Cl₃Fe, 2D form
functional: PBE
net spin moment: 0.00 μB/atom

MnS (space group R3̄m), biaxially strained by -1.2% in the (0001) plane
functional: PBE+U
net spin moment: 0.00 μB/atom

BaPb3V4O12 (space group R-3)
functional: r2SCAN
net spin moment: 0.10 μB/atom

CoGePd (space group P6̄2m)
functional: LDA
net spin moment: 0.17 μB/atom

Hf₂O₈TiV (space group C2/m)
functional: r2SCAN
net spin moment: 0.08 μB/atom

LiErSe2 (space group R-3m), +2.4% biaxial strain in the (0001) plane, other dimensions held
functional: PBE
net spin moment: 0.72 μB/atom

SrRuO3 (space group I4/mcm), +1% biaxial strain in the (001) plane
functional: r2SCAN
net spin moment: 0.40 μB/atom
measured: unstrained SrRuO3 (orthorhombic distorted perovskite (GdFeO3 type), Pnma): saturation moment per atom = 0.28 μB (high-field magnetization)

FeMnNi₃Pd₃ (space group Amm2), under uniaxial strain of +1.5% in the [010] direction, other dimensions fixed
functional: PBE
net spin moment: 1.20 μB/atom

FeNbS₄ (space group P6̄m2)
functional: r2SCAN
net spin moment: 0.45 μB/atom

B₂CoFe (space group P2₁/m)
functional: r2SCAN
net spin moment: 0.31 μB/atom

Ca₂O₅V₂ (space group Pbam), +1.2% [100] uniaxial strain
functional: PBE
remark: not the ground state
net spin moment: 0.40 μB/atom

rhombohedral BiFeO3 (space group R3c), -3% biaxial strain in the (0001) plane
functional: PBE
remark: not the ground state
net spin moment: 0.67 μB/atom
measured: BiFeO3 (perovskite): saturation moment per atom = 0.01 μB (in a saturating field, 5 K, weak ferromagnetism of canted antiferromagnet, epitaxial film, SQUID magnetometry)